We ran HSE06 on Li2TeF6 [No. 162] and found that its computed electronic band gap is 5.5 eV.

We ran HSE06 on Li3Cu3Zn2Al6SeS13 [No. 1] and found that its computed electronic band gap is 3.3 eV.

We ran r²SCAN on pyrochlore Tl2Mn2O7 and found that its computed electronic band gap is 0.0 eV. Experimentally, it has an optical gap of 1.6 eV (pyrochlore, 295 K, onset of optical conductivity, with absorption tail below, reflectance).

We ran r²SCAN on Ni3Sn [Fm-3m] and found that its computed electronic band gap is 0.0 eV. As measured, Ni3Sn (P63/mmc) has a band gap of 0 eV (a metal, no gap).